cubic NaO4Cl (space group F-43m) by MACE-MPA-0 (machine-learned potential) => heat of formation -0.64 eV/atom; vs expt.: NaO4Cl (Cmcm): formation enthalpy = -383.3 kJ/mol, or -0.6621 eV/atom (298.15 K, evaluated thermochemical table)
rock-salt PbSe (space group Fm-3m), -1% biaxial strain in the (111) plane by GFN1-xTB (tight binding) => volume per atom 25.8 Å3/atom; vs expt.: unstrained PbSe (Fm-3m): volume = 28.45 Å³/atom (120 K, diffraction)